Simulation summary

Calculations on intermetallic ScCu4In in F-43m with DFT-r2SCAN (remark: without LO-TO splitting) yield a highest optical phonon frequency at Γ of 305 cm⁻¹.
With DFT-HSE06, we obtain for scandium gallium aluminum nitride (ScGaAl2N4) in Cmmm ([100] axis strained by +1.5%, remaining dimensions unchanged) (remark: without LO-TO splitting) a highest optical phonon frequency at Γ of 759 cm⁻¹.
With DFT-r2SCAN, we obtain for palladium selenide (Pd4Se) in P-42_1c (+1.2% axial strain in the [001] direction) (remark: without LO-TO splitting) a highest optical phonon frequency at Γ of 219 cm⁻¹.
Calculations on barium cadmium calcium selenide (Ba2CdCaSe4) in P2/m (in the Ba2SrCaSe4 lattice) with DFT-r2SCAN (remark: without LO-TO splitting) yield a highest optical phonon frequency at Γ of 182 cm⁻¹.
With DFT-PBEsol, we obtain for intermetallic Nb4Pt in R-3m (remark: without LO-TO splitting) a highest optical phonon frequency at Γ of 231 cm⁻¹.
Calculations on Ga3Al2As4Sb in Cm with GFN1-xTB (tight binding) (remark: without LO-TO splitting) yield a highest optical phonon frequency at Γ of 345 cm⁻¹.
Calculations on intermetallic MgRh5 in R32 (+1.2% (0001) biaxial strain) with DFT-PBEsol (remark: without LO-TO splitting) yield a highest optical phonon frequency at Γ of 337 cm⁻¹.
With DFT-PBEsol, we obtain for rubidium lithium calcium telluride (RbLiCaTe2) in I-4m2 (remark: without LO-TO splitting) a highest optical phonon frequency at Γ of 277 cm⁻¹.
Calculations on NaCl-type barium oxide (biaxially strained by +2.4% in the (001) plane, cell otherwise fixed) with DFT-r2SCAN (remark: without LO-TO splitting) yield a highest optical phonon frequency at Γ of 115 cm⁻¹. Experimentally, unstrained BaO (Fm-3m) has a highest zone-centre phonon of 146 cm⁻¹ (infrared TO mode).
Calculations on γ-molybdenum monocarbide in P-6m2 with DFT-PBEsol (remark: without LO-TO splitting) yield a highest optical phonon frequency at Γ of 613 cm⁻¹.
With Stillinger-Weber (force field), we obtain for zinc mercury sulfide (ZnHgS2) in P3m1 (remark: without LO-TO splitting) a highest optical phonon frequency at Γ of 450 cm⁻¹.
With PET-MAD-S 1.6 (machine-learned potential), we obtain for CV2 in P-3m1 ([11-20] axis strained by +2.4%, remaining dimensions unchanged) (remark: without LO-TO splitting) a highest optical phonon frequency at Γ of 698 cm⁻¹.
With SevenNet-0 (machine-learned potential), we obtain for Sn4SSe3 in Pmmm (remark: without LO-TO splitting) a highest optical phonon frequency at Γ of 177 cm⁻¹.
With HSE06+D3(BJ), we obtain for hafnium zirconium tin sulfide (HfZrSnS6) in R3 (pressure: 0.5 GPa) (remark: without LO-TO splitting) a highest optical phonon frequency at Γ of 347 cm⁻¹.
With PET-MAD-S 1.6 (machine-learned potential), we obtain for intermetallic Ta5W in C2/m (remark: without LO-TO splitting) a highest optical phonon frequency at Γ of 148 cm⁻¹.
Calculations on MoPt2Cu in P4/mmm with DFT-HSE06 (remark: without LO-TO splitting) yield a highest optical phonon frequency at Γ of 244 cm⁻¹.